## As1 Rh1 Sb1 (space group #14)
HSE results
computed minimum direct band gap: 0.75 eV
computed E_g^SOC: 0.60 eV
expt.: band gap 0.4 eV (ceramic, 300 to 500 K, thermal gap, approximate, resistivity vs temperature), band gap 0.4 eV (ceramic, 300 to 500 K, approximate thermal gap, sintered sample, resistivity vs temperature)

## Al2 Be2 S5 (space group #5)
GGA-PBEsol results
computed minimum direct band gap: 2.98 eV

## Ba1 Hf1 O8 P2 (space group #12)
HSE results
computed minimum direct band gap: 6.91 eV

## Ir1 Na1 Te2 (space group #166)
HSE results
computed minimum direct band gap: 1.61 eV

## Li2 N2 Pt1 (space group #164)
HSE results
computed minimum direct band gap: 2.70 eV

## CsTaWN4 (space group P31c)
r²SCAN results
computed minimum direct band gap: 1.98 eV

## SrLaO2I (space group Cmcm)
HSE results
computed minimum direct band gap: 4.63 eV
mass per unit volume: 5.17 g/cm3
decomposition energy (negative if stable): -26 meV/atom

## Au2 Ba1 Ge1 S4 (space group #23)
HSE results
computed minimum direct band gap: 1.70 eV

## Cl2 Xe1 (space group #72)
HSE results
computed minimum direct band gap: 3.98 eV

## Ga1 H6 O6 P3 (space group #148)
HSE results
computed minimum direct band gap: 7.25 eV

## Cd1 Li2 Se2 (space group #156)
HSE results
computed minimum direct band gap: 2.08 eV

## calcite-type GaBO3
HSE results
computed minimum direct band gap: 6.24 eV
mass per unit volume: 4.98 g/cm3
decomposition energy (negative if stable): -11 meV/atom

## Br1 N3 Sr2 U1 (space group #187)
HSE results
computed minimum direct band gap: 2.07 eV

## Br3 Cs1 Mg1 (space group #194)
HSE results
computed minimum direct band gap: 5.46 eV

## Pb1 S4 Sr3 (space group #221)
HSE results
computed minimum direct band gap: 1.93 eV
mass per unit volume: 4.58 g/cm3
decomposition energy (negative if stable): -10 meV/atom

## Ba3 Ge2 O9 Si1 (space group #15)
r2SCAN+rVV10 results
computed minimum direct band gap: 4.43 eV

## Hg4SbF5 (space group C2)
HSE results
computed minimum direct band gap: 1.37 eV

## P2 Sn2 Sr1 (space group #166)
HSE results
computed minimum direct band gap: 0.23 eV
mass per unit volume: 4.93 g/cm3
decomposition energy (negative if stable): -10 meV/atom

## β1-K2ThF6
HSE results
computed minimum direct band gap: 9.05 eV

## Se2 W1 (space group #187)
HSE results
computed minimum direct band gap: 2.00 eV
expt.: Se2 W1 (2H, P63/mmc): smallest direct gap 1.73 eV

## Bi1 K1 S2 (space group #15)
HSE results
computed minimum direct band gap: 2.24 eV
expt.: Bi1 K1 S2 (alloy, Fm-3m): band gap 1.23 eV (diffuse reflectance)

## S2 W1 (space group #194)
HSE06+D3 results
computed minimum direct band gap: 2.40 eV
mass per unit volume: 8.19 g/cm3
decomposition energy (negative if stable): -911 meV/atom
expt.: smallest direct gap 1.97 eV (spectroscopic ellipsometry), density 7.5 g/cm³ (tungstenite, hexagonal, 283 K)

## CsZnCl3 (space group Immm)
r²SCAN results
computed minimum direct band gap: 5.23 eV

## Ag1 O5 Te1 V1 (space group #14)
r²SCAN results
computed minimum direct band gap: 2.73 eV